Calculated properties

[HSE] cubic diamond (carbon): calculated smallest direct gap = 6.997 eV [observed: smallest direct gap 7.3 eV (diamond, Γ25'v to Γ15c)]
[DD-RSH-CAM] MgSnP2O8 [C2/m]: calculated smallest direct gap = 7.502 eV
[r²SCAN0] Cs2KInCl6 [Fm-3m]: calculated smallest direct gap = 6.351 eV
[PBEsol+D3(BJ)] MgCu2SiSeTe3 [Cm]: calculated smallest direct gap = 0.530 eV
[HISS] trigonal Sc4Se7Sn [P-3m1, no. 164]: calculated smallest direct gap = 2.150 eV
[N12-SX] trigonal IO6PtRb [P312, no. 149], (11-20)-plane biaxial strain: +1.6%, cell clamped out of plane: calculated smallest direct gap = 3.824 eV
[r²SCAN+D4] BaCa3Te4 [P4/mmm]: calculated smallest direct gap = 1.855 eV
[rev-vdW-DF2] rhombohedral Al3As5Ga2 [R3m, no. 160], with the lattice vectors of Ga2Al3P5: calculated smallest direct gap = 1.631 eV
[TASK] trigonal Al2C2Sr [P-3m1, no. 164], biaxially strained by -1% in the (0001) plane: calculated smallest direct gap = 2.141 eV
[HSE] BaSrScTaO6 [Cm]: calculated smallest direct gap = 4.843 eV
[DSH] monoclinic K3NaO10Te4 [Pm, no. 6]: calculated smallest direct gap = 5.339 eV
[HSE] tetragonal Ga7PSb6 [I-4m2, no. 119], with the lattice vectors of Al7PSb6: calculated smallest direct gap = 0.672 eV
[WC] cubic HNa3Se [Pm-3m, no. 221]: calculated smallest direct gap = 3.004 eV
[TASK] monoclinic Ag2CdGeSe2Te2 [C2, no. 5]: calculated smallest direct gap = 0.692 eV
[DD-RSH-CAM] PS [C2/c], at 2 GPa: calculated smallest direct gap = 3.022 eV
[HSE] monoclinic BiBrCaS2 [C2/m, no. 12]: calculated smallest direct gap = 2.916 eV
[HSE] ScZnAsO [P4/nmm]: calculated smallest direct gap = 1.749 eV
[DFT-LDA] CaTl2SnSe4 [I-42m]: calculated smallest direct gap = 0.327 eV
[HSE] orthorhombic Ge5Sn [Imm2, no. 44] (remark: doubtful): calculated smallest direct gap = 0.203 eV
[DFT-LDA] trigonal CdHgSe8Zn6 [P3m1, no. 156], with the lattice vectors of CdHgZn6S8: calculated smallest direct gap = 0.542 eV
[r²SCAN] rhombohedral Al3InN5Sc [R3m, no. 160], -1.2% [0001] uniaxial strain: calculated smallest direct gap = 2.079 eV
[GGA-PBEsol] Cs2OsZnC6N6 [Fm-3m]: calculated smallest direct gap = 4.466 eV
[DD-r²SCANH] tetragonal Li2MgSe4Sn [I-4, no. 82]: calculated smallest direct gap = 3.492 eV [observed: Li2MgSe4Sn (orthorhombic diamond-like, Pmn21): band gap 2.62 eV (powder, 300 K, UV-vis-NIR diffuse reflectance)]
[MS1] tetragonal Al4As2InSb3 [I-4m2, no. 119]: calculated smallest direct gap = 1.379 eV
[DD-RSH-CAM] cubic LuO6PSr2 [Fm-3m, no. 225], initialized in the R-3 phase: calculated smallest direct gap = 8.333 eV
[HSEsol] rhombohedral Cd2SSe [R3m, no. 160]: calculated smallest direct gap = 1.487 eV
[SCAN] ZnO2 [Pa-3], -4.5% biaxial strain in the (001) plane, other dimensions held: calculated smallest direct gap = 3.073 eV
[DD-r²SCANH] orthorhombic ClI3Rb2Zn [Immm, no. 71]: calculated smallest direct gap = 3.977 eV
[r²SCAN] tetragonal AuC2K [P42/mmc, no. 131], biaxially strained by +2.4% in the (001) plane: calculated smallest direct gap = 2.426 eV
[r²SCAN] trigonal Br6RbScZn [P312, no. 149]: calculated smallest direct gap = 3.365 eV
[GLLB-SC] trigonal Cd2Te3Zn [P3m1, no. 156]: calculated smallest direct gap = 1.265 eV
[evGW@r²SCAN] tetragonal Al2PbS4 [I422, no. 97]: calculated smallest direct gap = 3.501 eV